DFT results

With PBE+U, we obtain for Ca3BiNiO6 [C2/c] a total magnetic moment per atom of 0.1 Bohr magnetons per atom.
Calculations on Fe6Co [C2/m] (+1.6% biaxial strain in the (001) plane) with PBE yield a D(E) averaged from about 0.2 eV below to about 0.2 eV above EF of 0.701 states/eV per atom, a maximum site-projected spin moment of 2.505 μB, a strain-induced change in total energy of 5.735 meV/atom and a ⟨σ∥⟩ (tension positive) of 5.395 GPa.
With PET-OMat-S (machine-learned potential), we obtain for In2AlN2Sb [Imm2] a lowest q = 0 optical phonon frequency ν_opt (minus sign if imaginary) of 51.83 cm-1.
With PBE, we obtain for wurtzite-derived ZnSiN2 ((010) in-plane biaxial strain of +1%) a strain-induced change in total energy of 2.524 meV/atom and a ⟨σ∥⟩ (tension positive) of 3.866 GPa.
With r2SCAN, we obtain for In2O [Pn-3m] (remark: without LO-TO splitting) a top zone-centre optical mode of 324 cm-1.
With PBEsol, we obtain for Pb2ZrNbO6 [R3m] an E_form of -2.3 eV/atom.
With r2SCAN, we obtain for VSi3 [Pm-3n] (remark: doubtful) an electron spin polarization in an energy window around EF of -61.49 %.
With PBEsol, we obtain for CdZn2O3 [P63mc] (+2.4% uniaxial strain parallel to [0001]) a lattice parameter along the a axis of 3.285 Å, a unit-cell edge length c of 16.89 Å, a calculated density of 6.125 g/cm3, an average nearest-neighbour interatomic distance of 1.997 Å, a shortest center-to-vertex distance in the Zn coordination polyhedron of 1.945 Å and a longest Zn bond length in the first coordination shell of 2.007 Å.
With PBE, we obtain for BaFe2HfO6 [R3] (-2% biaxial strain in the (10-10) plane) an atomic volume of 12 A^3/atom.
With mBJ, we obtain for Cu3TeS3Cl [R3m] a calculated energy band gap of 1.0 eV.
With revPBE, we obtain for CoAgSi2 [Pmc21] ((100) in-plane biaxial strain of -2%) a D(E) averaged from about 0.2 eV below to about 0.2 eV above EF of 0.355 states/eV per atom.
With r2SCAN, we obtain for Fe2SSe [P4mm] (remark: doubtful: it includes the strain energy of another functional's geometry) an E_form of -0.2 eV/atom.
Calculations on bcc Ni with LDA yield a D(E) averaged from about 0.2 eV below to about 0.2 eV above EF of 1.666 states/eV per atom, an average electron speed at the Fermi level of 2.632 10⁵ m/s, an electron spin polarization in an energy window around EF of -66.59 %, a maximum site-projected spin moment of 0.555 μB and an energy relative to fcc of 110.5 meV/atom. As measured, Ni (Fm-3m) has an ordered moment of 0.62 μB (for Ni, neutron scattering).
With revPBE, we obtain for Fe2PdNiB2 [Fmm2] (keeping the Fe2CoNiB2 lattice) a total magnetic moment per atom of 0.6 Bohr magnetons per atom.
With PBE+D3(BJ), we obtain for MgSnN2 [R3m] a c44 of 40.81 GPa, a Poisson's ratio (Hill) of 0.303, an aggregate compressional wave velocity VP of 6.112 km/s, a polycrystalline shear wave velocity of 3.252 km/s and a θD from the mean sound velocity of 443.9 K.
With PET-OMat-S (machine-learned potential), we obtain for RhNiAuZn [F-43m] an atomic volume of 14 A^3/atom.
With PBE, we obtain for In3Ag5O4 [C2/m] a shortest center-to-vertex distance in the In coordination polyhedron of 2.253 Å and a longest In bond length in the first coordination shell of 2.371 Å.
Calculations on rock-salt SrS [Fm-3m] with LDA yield a K0 of 58 GPa. In the lab, it shows a bulk modulus of 58 GPa (powder).
With r2SCAN, we obtain for In2GaAlP4 [Cm] ((001) in-plane biaxial strain of -2%) a lowest q = 0 optical phonon frequency ν_opt (minus sign if imaginary) of 56.24 cm-1, an average electronic part of the relative permittivity of 8.890 and an isotropically averaged refractive index n(λ → ∞) of 2.982.
With EAM (force field), we obtain for δ-Ni2Al3 an atomic volume of 16 A^3/atom.
Calculations on Ta3VC4 [C2/m] (R-3m ordering) with PBEsol yield a calculated energy band gap of 0.0 eV.
With PBEsol, we obtain for a sheet of HfSTe (biaxial in-plane strain ε = -0.5%) (remark: doubtful) an E_vac − EF of 4.8 eV.
With r2SCAN, we obtain for GaAl4P5 [Imm2] ([010] axis strained by +1%, remaining dimensions unchanged) a directional harmonic mean hole mass ⟨1/mh*⟩⁻¹ of 0.335 m_0.
With RPBE, we obtain for Cu [Fm-3m] an atomic volume of 13 A^3/atom. Measurements on it find a volume of 11.81 Å³/atom (diffraction).